Computed values

Formula & Space group & Theory & Volume [Å³/atom] & measured \\
\hline
MgCd2Te3 & Cm & r²SCAN & 34.7 & - \\
ZrTi$_3$S$_2$O$_6$ & C2/m & MACE-MPA-0+D3(BJ) (machine-learned potential) & 12.8 & - \\
Au$_6$Ag & C2/m & GGA-PBEsol & 16.9 & - \\
AlB$_3$P$_4$ & P$\bar{4}$3m & revPBE+D3 & 13.8 & - \\
B1 barium telluride & - & GGA-PBEsol & 41.9 & volume 42.62 Å³/atom (diffraction) \\
barium zirconate & Imma & rigid-ion Morse (force field) & 14.8 & BaZrO3 (Pm-3m): volume 14.73 Å³/atom (diffraction) \\
CsCl-type iron monoaluminide & - & SevenNet-l3i5 (machine-learned potential) & 11.8 & volume 12.32 Å³/atom (diffraction) \\
CSi$_3$ & C2/m & LDA & 14.6 & - \\
WC-type tantalum carbide & - & GGA-PBEsol & 11.3 & TaC (Fm-3m): volume 11.04 Å³/atom (diffraction) \\
Lu2TaNbO8 & P2 & MACE-MPA-0 (machine-learned potential) & 12.1 & - \\
GeSiO4 & Cmmm & GGA-PBEsol & 8.6 & - \\
AlGa3O6 & Cm & revPBE+D3 & 10.5 & - \\